Computed values

Compound & Symmetry & System & measured & Method & Result \\
\hline
2H-carborundum & P6_3mc, #186 & +1.5% biaxial strain in the (0001) plane & - & EDIP (force field) & minimum optical phonon frequency ω_min at the Γ point (imaginary modes negative) 297.8 cm⁻¹ \\
CoNiSi4 & P4/mmm & +2% biaxial strain in the (001) plane & - & PET-MAD-S 1.6 (machine-learned potential) & minimum optical phonon frequency ω_min at the Γ point (imaginary modes negative) 185.8 cm⁻¹ \\
SnSiO4 & Cmmm & +1.6% biaxial strain in the (100) plane & - & LDA & minimum optical phonon frequency ω_min at the Γ point (imaginary modes negative) 143.9 cm⁻¹; average ε∞ 4.132 \\
B2 MgAg & Pm-3m & +0.75% biaxial strain in the (111) plane & - & SevenNet-0 (machine-learned potential) & minimum optical phonon frequency ω_min at the Γ point (imaginary modes negative) 166.6 cm⁻¹ \\
monoclinic InScAl2O6 & P2_1/c, #14 & - & - & MACE-MPA-0 (machine-learned potential) & minimum optical phonon frequency ω_min at the Γ point (imaginary modes negative) -100.1 cm⁻¹ \\
tetragonal Li3Br2I & I4/mmm, #139 & - & - & MACE-MPA-0 (machine-learned potential) & minimum optical phonon frequency ω_min at the Γ point (imaginary modes negative) -60.82 cm⁻¹ \\
trigonal HgZn2S2Se & P3m1, #156 & - & - & Stillinger-Weber (force field) & minimum optical phonon frequency ω_min at the Γ point (imaginary modes negative) 60.07 cm⁻¹ \\
cubic gallium monoarsenide & - & +4.5% shear strain between [110] and [001] & - & GFN1-xTB (tight binding) & minimum optical phonon frequency ω_min at the Γ point (imaginary modes negative) 203.6 cm⁻¹ \\
tetragonal RuPt & P4/mmm, #123 & - & - & PBEsol & minimum optical phonon frequency ω_min at the Γ point (imaginary modes negative) 163.9 cm⁻¹ \\
tetragonal BiCuSeO & P4/nmm, #129 & at 7.5 GPa & - & PET-OMat-S (machine-learned potential) & minimum optical phonon frequency ω_min at the Γ point (imaginary modes negative) 64.73 cm⁻¹ \\
tetragonal WZrS4 & I-4, #82 & - & - & MACE-MPA-0 (machine-learned potential) & minimum optical phonon frequency ω_min at the Γ point (imaginary modes negative) 56.55 cm⁻¹ \\
orthorhombic Si2N2O (disilicon dinitride oxide) & Cmc2_1, #36 & - & refractive index = 1.855 (at 589 nm, middle principal value) & PBE & minimum optical phonon frequency ω_min at the Γ point (imaginary modes negative) 174.9 cm⁻¹; average ε∞ 3.362; static refractive index n(0) averaged over directions 1.833 \\
wurtzite ZnSe & P63mc & -0.5% uniaxial strain along [0001] & unstrained ZnSe (cubic, F-43m): electronic permittivity = 5.9, refractive index = 2.6 (single crystal, at 633 nm) & PBEsol & minimum optical phonon frequency ω_min at the Γ point (imaginary modes negative) 50.68 cm⁻¹; average ε∞ 7.304; static refractive index n(0) averaged over directions 2.703 \\
CoFeNi2 & P4mm & - & - & MEAM (force field) & minimum optical phonon frequency ω_min at the Γ point (imaginary modes negative) 116.5 cm⁻¹ \\
hexagonal In2SeS & P-6m2, #187 & - & - & PET-OMAD-S+D3(BJ) (machine-learned potential) & minimum optical phonon frequency ω_min at the Γ point (imaginary modes negative) 22.69 cm⁻¹ \\
rhombohedral La4Y2O9 & R3, #146 & - & - & MACE-MPA-0 (machine-learned potential) & minimum optical phonon frequency ω_min at the Γ point (imaginary modes negative) 78.66 cm⁻¹ \\
orthorhombic CdHgPCl & Pmm2, #25 & - & - & MACE-MPA-0 (machine-learned potential) & minimum optical phonon frequency ω_min at the Γ point (imaginary modes negative) 46.60 cm⁻¹ \\
ZnSiN2 & P-6m2 & - & - & vdW-DF-cx & minimum optical phonon frequency ω_min at the Γ point (imaginary modes negative) -242.0 cm⁻¹ \\
rhombohedral ScInN2 & R-3m, #166 & - & - & PBE & minimum optical phonon frequency ω_min at the Γ point (imaginary modes negative) 98.94 cm⁻¹ \\
rhombohedral Zn5S3SeTe & R3m, #160 & - & - & MACE-MPA-0 (machine-learned potential) & minimum optical phonon frequency ω_min at the Γ point (imaginary modes negative) 32.62 cm⁻¹ \\
hexagonal MoCoGe & P-62m, #189 & - & - & MACE-MPA-0 (machine-learned potential) & minimum optical phonon frequency ω_min at the Γ point (imaginary modes negative) 52.80 cm⁻¹ \\
HfZrTi2O8 & Cmm2 & +1% uniaxial strain along [100] & - & PET-MAD-S 1.6 (machine-learned potential) & minimum optical phonon frequency ω_min at the Γ point (imaginary modes negative) -60.41 cm⁻¹ \\
trigonal Hg3STe2 & P3m1, #156 & +1.5% uniaxial strain along [0001] & - & PBEsol & minimum optical phonon frequency ω_min at the Γ point (imaginary modes negative) 19.41 cm⁻¹ \\
rhombohedral SnSi7 & R3, #146 & at 3 GPa & - & PET-OMat-S (machine-learned potential) & minimum optical phonon frequency ω_min at the Γ point (imaginary modes negative) 72.91 cm⁻¹ \\
tetragonal CdSiP2 (cadmium silicon diphosphide) & I-42d, #122 & - & - & PET-OMAD-S+D3(BJ) (machine-learned potential) & minimum optical phonon frequency ω_min at the Γ point (imaginary modes negative) 58.09 cm⁻¹ \\
Cd3ZnS3Se & R3m & - & - & PBEsol+D3 & minimum optical phonon frequency ω_min at the Γ point (imaginary modes negative) 43.60 cm⁻¹ \\
rhombohedral MgSiO3 (magnesium metasilicate) & R3c, #161 & -1.5% uniaxial strain along [0001] & unstrained MgSiO3 (Pbca): electronic permittivity = 2.76 (along a, 60 K, polarised infrared reflectance); unstrained MgSiO3 (clinoenstatite): refractive index = 1.66 (at 589 nm, single value); unstrained MgSiO3 (enstatite, Pbca): size of the birefringence = 0.01 (at 589 nm) & PBE & minimum optical phonon frequency ω_min at the Γ point (imaginary modes negative) 266.4 cm⁻¹; average ε∞ 3.354; static refractive index n(0) averaged over directions 1.831; birefringence Δn (ne − no) 0.003 \\
trigonal Al2PAs & P3m1, #156 & +1% uniaxial strain along [11-20] & - & r2SCAN & minimum optical phonon frequency ω_min at the Γ point (imaginary modes negative) 52.43 cm⁻¹; average ε∞ 7.797; static refractive index n(0) averaged over directions 2.792 \\
CsCl-type MgAu & - & +3% biaxial strain in the (111) plane, other dimensions held & - & PET-OMat-S (machine-learned potential) & minimum optical phonon frequency ω_min at the Γ point (imaginary modes negative) 151.0 cm⁻¹ \\
hexagonal Ge3Si & P6_3mc, #186 & -2.4% biaxial strain in the (0001) plane, other dimensions held & - & PBEsol & minimum optical phonon frequency ω_min at the Γ point (imaginary modes negative) 48.25 cm⁻¹ \\
hcp osmium & - & +2% biaxial strain in the (11-20) plane & - & LDA & minimum optical phonon frequency ω_min at the Γ point (imaginary modes negative) 156.0 cm⁻¹ \\
Mo2SSe3 & - & freestanding sheet, +4% uniaxial strain along a shortest lattice vector & - & rev-vdW-DF2 & minimum optical phonon frequency ω_min at the Γ point (imaginary modes negative) 114.7 cm⁻¹ \\